First-principles data

* Ba2Ca2Sb2Se (space group I4/mmm): WC (remark: without LO-TO splitting) highest optical phonon frequency at Γ 348 cm^-1
* silicon(IV) oxide (SiO2) (space group I4_1/amd), +1% uniaxial strain along [100]: r²SCAN (remark: without LO-TO splitting) highest optical phonon frequency at Γ 1258 cm^-1 [lab value: unstrained SiO2 (P42/mnm): highest zone-centre phonon = 966.2 cm⁻¹ (Raman)]
* PbSSnTe (space group R3m): SevenNet-l3i5 (machine-learned potential) (remark: without LO-TO splitting) highest optical phonon frequency at Γ 212 cm^-1
* Br6CaPbRb2 (space group Fm-3m): PET-OMAD-S (machine-learned potential) (remark: without LO-TO splitting) highest optical phonon frequency at Γ 202 cm^-1
* Au2InLa4Rh (space group R-3m): MACE-MPA-0 (machine-learned potential) (remark: without LO-TO splitting) highest optical phonon frequency at Γ 105 cm^-1
* dibarium stannate (Ba2SnO4) (space group Fddd): MACE-MPA-0 (machine-learned potential) (remark: without LO-TO splitting) highest optical phonon frequency at Γ 599 cm^-1
* ZrAgGa (space group P-62m): GGA-PBEsol (remark: without LO-TO splitting) highest optical phonon frequency at Γ 209 cm^-1
* POBr3 (space group Pmn21): MACE-MPA-0+D3(BJ) (machine-learned potential) (remark: without LO-TO splitting) highest optical phonon frequency at Γ 1167 cm^-1
* AsAu5V (space group P4/mmm): GGA-PBEsol (remark: not the ground state; without LO-TO splitting) highest optical phonon frequency at Γ 190 cm^-1
* GaAl3P3Bi (space group R3m): GGA-PBEsol (remark: without LO-TO splitting) highest optical phonon frequency at Γ 402 cm^-1
* Ag3Li4 (space group I4/mmm): PET-OMAD-S (machine-learned potential) (remark: without LO-TO splitting) highest optical phonon frequency at Γ 384 cm^-1
* As4Pd4Y3 (space group Immm): PET-OMat-S (machine-learned potential) (remark: without LO-TO splitting) highest optical phonon frequency at Γ 274 cm^-1